Computed values

B20 PtAl in P213, Fe substituting for Pt, 1 in 16 by PBEsol => lattice constant a 4.857 Å, mean distance from the doped site to its 7 nearest neighbours 2.569 Å, change in volume per atom -0.666 %
Co4Cu in P-6m2, hexagonal by PBEsol => lattice constant a 2.461 Å, lattice constant c 20.12 Å
perovskite calcium hafnium sulfide by HSE06 => lattice constant a 6.995 Å, lattice constant b 9.571 Å, lattice constant c 6.546 Å, density 4.770 g/cm³, mean distance to the nearest neighbour 2.587 Å, shortest distance between two atoms 2.528 Å; vs experimental value: a = 6.98, b = 9.54, c = 6.52 Å (quoted experimental cell, on the paper's own axes)
beta-vanadium pentoxide by r2SCAN+D3(BJ) => lattice constant a 6.268 Å, lattice constant b 3.535 Å, lattice constant c 7.088 Å; vs experimental value: a = 7.114 Å (beta, monoclinic high-pressure polymorph, powder, crystal structure data from earlier work, on the paper's own axes)
WMo9Ge4Si2 in P1, triclinic, Sn-for-Si substitution (Sn_Si) (next to 10 Mo), 1 in 4 by r2SCAN => lattice constant a 4.965 Å, lattice constant b 7.364 Å, lattice constant c 7.426 Å, mean distance from the doped site to its 10 nearest neighbours 2.795 Å, change in volume per atom 1.868 %
ordered Zr0.5Ti0.5Te2 in P2/m, monoclinic by r2SCAN+rVV10 => lattice constant a 6.642 Å, lattice constant b 3.891 Å, lattice constant c 6.750 Å; vs experimental value: c = 6.55 Å (X-ray diffraction, on the paper's own axes)
Y3Pd4Ga4 in C2/m, monoclinic by r2SCAN => lattice constant a 8.185 Å, lattice constant b 14.18 Å, lattice constant c 4.164 Å
CaAgTaS4 in Cmcm, orthorhombic, Na-for-Ca substitution (Na_Ca), 1 in 4 by r2SCAN => lattice constant a 7.699 Å, lattice constant b 11.42 Å, lattice constant c 8.015 Å, mean distance from the doped site to its 6 nearest neighbours 2.837 Å, change in volume per atom -0.298 %
KZnP in P6_3/mmc, hexagonal by r2SCAN => lattice constant a 4.061 Å, lattice constant c 10.15 Å; vs experimental value: a = 4.09, c = 10.14 Å (diffraction)
La2Ag3InAl4 in P-4m2, tetragonal, Au-for-Ag substitution (Au_Ag) (5-fold site), 1 in 12 by r2SCAN => lattice constant a 4.452 Å, lattice constant c 11.01 Å, mean distance from the doped site to its 5 nearest neighbours 2.575 Å, change in volume per atom -0.178 %
CaYCuSTe2 in Cmcm, orthorhombic, Cl-for-Te substitution (Cl_Te), 1 in 12 by r2SCAN => lattice constant a 4.118 Å, lattice constant b 14.02 Å, lattice constant c 10.42 Å, mean distance from the doped site to its nearest neighbour 2.767 Å, change in volume per atom -0.688 %
A15 Mo3Si in Pm-3n, Sr substituting for Mo, 1 in 24 by r2SCAN => lattice constant a 4.923 Å, mean distance from the doped site to its 14 nearest neighbours 2.929 Å, change in volume per atom 2.376 %
Zr8C4O in P-4m2, tetragonal by r2SCAN => lattice constant a 4.633 Å, lattice constant c 9.598 Å
RbK2SbBr6 in R3, rhombohedral, Se-for-Br substitution (Se_Br) (site 2 of 2), 1 in 18 by HSE06 => lattice constant a 8.160 Å, lattice constant c 21.14 Å, mean distance from the doped site to its nearest neighbour 2.479 Å, change in volume per atom -0.793 %
Ti3Ag4 in I4/mmm, tetragonal by r2SCAN => lattice constant a 3.316 Å, lattice constant c 21.50 Å
Ag4Zn5 in I4/mmm, tetragonal by r2SCAN => lattice constant a 8.260 Å, lattice constant c 4.074 Å, density 9.061 g/cm³, mean distance to the nearest neighbour 2.678 Å, shortest distance between two atoms 2.660 Å